First-principles data

Mn3PtH [P-4m2] | r²SCAN | enthalpy of formation: -0.4 eV atom⁻¹
KAlF4 (potassium tetrafluoroaluminate) [P-62m, No. 189] | DFT-LDA | mass density: 3.06 g/cm³
Na2MgSn [P63/mmc, No. 194] | r2SCAN+rVV10 | hole effective mass in the heaviest direction: 12.96 mₑ | energy separation between the highest and second-highest valence bands at the VBM k-point: 0.00 eV | minimum CB to CB+1 separation ΔE_min around the CBM: 2.53 eV | smallest energy separation to the next band among states near the valence band maximum: 0.00 eV | absolute CBM offset between spin channels: 0.00 eV | energy separation between the VBM and the opposite-spin valence band edge: 0.00 eV
MgPd2Ga [Fm-3m, No. 225] | phonons alone in r2SCAN, at 300 K | r2SCAN electron mean free path at 300 K: 11.2 nm
MgNH [P4/nmm] | r2SCAN+rVV10 | enthalpy of formation: -0.7 eV atom⁻¹
YPt2B [P6222, No. 180] | r²SCAN | hyperbolic bandwidth: 0.00 eV | CIELAB chroma: 5 | CIELAB lightness: 75 | a*: 1 | yellowness (b*): 5 | smallest principal plasma frequency ħω_p: 1.29 eV
SmRh3B2 [P6/mmm, No. 191] | r²SCAN | mass density: 10.01 g/cm³ | E_compound − E_competing phases: 7 meV per atom | density of states at the Fermi level: 0.38 per eV per atom
β-antimony trioxide | HSE | mean atomic volume: 18 Å3/atom; vs observed: volume = 16.56 Å³/atom (diffraction)
LiSn [P213] | r²SCAN | calculated electronic band gap: 0.0 eV; vs observed: LiSn (phase not stated): band gap = 0 eV (metallic, no gap)
Al2GeI2 [I-4m2], temperature: 300, bands: hse06, carriers: holes, doping: 19 | AMSET (r2SCAN's bands fitted to HSE06's, with spin-orbit coupling) | hole mobility at 300 K (AMSET): 30 cm² V⁻¹ s⁻¹ | second-best-axis μ_p at 300 K computed with AMSET: 44 cm² V⁻¹ s⁻¹ | fraction of hole scattering due to polar phonons in the pure crystal at 300 K: 71 % | 1/τ_POP (holes, pure crystal, 300 K): 75.8 per ps | hole mobility at p = 10¹⁹ cm⁻³ and 300 K (AMSET): 29 cm² V⁻¹ s⁻¹ | σ (p = 10¹⁹ cm⁻³, 300 K, AMSET): 46 S/cm
BaPd2Al2 [I4/mmm, No. 139] | r2SCAN, from the optical spectrum | intraband plasma frequency: 5.28 eV
LaPdIn2 [Cmcm, No. 63] | anisotropic Eliashberg theory in PBEsol | T_c obtained by solving the anisotropic Eliashberg equations: 3.3 K
LuAu4 [I4/m, No. 87] | r²SCAN | mass density: 17.25 g/cm³ | E_compound − E_competing phases: -27 meV per atom | cohesive energy per atom: 4.22 eV atom⁻¹ | density of states at the Fermi level: 0.27 per eV per atom
SrAgBr [P4/nmm, No. 129] | vdW-DF3-opt2 | enthalpy of formation: -1.1 eV atom⁻¹
Ca5TlGe2 [I4/mcm, No. 140] | r²SCAN | mean atomic volume: 29 Å3/atom
Ba4Bi2O [I4mm] | r2SCAN+rVV10 | net spin moment: 0.0 Bohr magnetons per atom
monoclinic lithium metaborate | r²SCAN (remark: without LO-TO splitting) | ω_max(Γ): 1492 cm-1
BeCN2 [Cc, No. 9] | HSE | calculated electronic band gap: 3.4 eV
NaMgBO3 [C2/c, No. 15] | r²SCAN | static dielectric constant κ: 8
MoCrB2 [I-4m2] | r2SCAN, from the optical spectrum | intraband plasma frequency: 2.35 eV
SrMn2Sb2 [P-3m1, No. 164] | r2SCAN+rVV10 | m*_DOS,e: 2.13 mₑ | lightest principal electron mass: 0.66 mₑ | largest principal value of the conduction-band effective mass tensor: 1.22 mₑ | energy separation to the next conduction band at the CBM: 0.93 eV | density of states effective mass of holes m_dh: 0.83 mₑ | minimum eigenvalue of the hole effective-mass tensor: 0.31 mₑ
Mo3Tc [Fm-3m, No. 225] | r²SCAN | net spin moment: 0.0 Bohr magnetons per atom
SnVS2 [P63/mmc, No. 194] | r²SCAN | site magnetic moment (max.): 0.82 μ_B | saturation magnetisation μ_0M_s: 0.00 T | magnitude of the spin polarisation P at the Fermi energy: 0.0 % | energy change from FM to the most stable non-FM ordering: -19 meV per magnetic atom
RbLiO [P21/m, No. 11] | r2SCAN+rVV10 | modulus of elasticity in shear: 9 GPa | tensile modulus: 26 GPa
OsAlB [Cmcm, No. 63] | r²SCAN | net spin moment: 0.0 Bohr magnetons per atom
LiRhAl2 [Fm-3m, No. 225] | r²SCAN | mean interband contribution to Im ε between 800 and 2500 nm: 17.7 | spectrally averaged (700–1350 nm) volume-normalised absorption of a small nanosphere in water: 2.3 μm² per μm³ | spectrally averaged (400–700 nm) volume-normalised absorption of a small nanosphere in water: 32.9 μm² per μm³
TiTaC2 [R-3m] | r²SCAN | r2SCAN square-wire resistivity ρ (w = 8 nm, T = 300 K): 29.0 μΩ-cm
AgScS2 [C2, No. 5] | r²SCAN (remark: without LO-TO splitting) | ω_max(Γ): 320 cm-1
Y3Ni2Ru4Sn5 [Immm, No. 71] | r²SCAN | mass density: 8.42 g/cm³ | E_compound − E_competing phases: 74 meV per atom | cohesive energy per atom: 4.93 eV atom⁻¹ | density of states at the Fermi level: 0.73 per eV per atom
KTaSiO5 [Pna21, No. 33] | r²SCAN | enthalpy of formation: -3.0 eV atom⁻¹
BiGeSbO6 [P312, No. 149] | DD-r2SCANH with spin-orbit coupling | E_g^dir − E_g (DD-r2SCANH): 0.31 eV
LaIrCd2 [Cmcm] | GGA-PBEsol | net spin moment: 0.0 Bohr magnetons per atom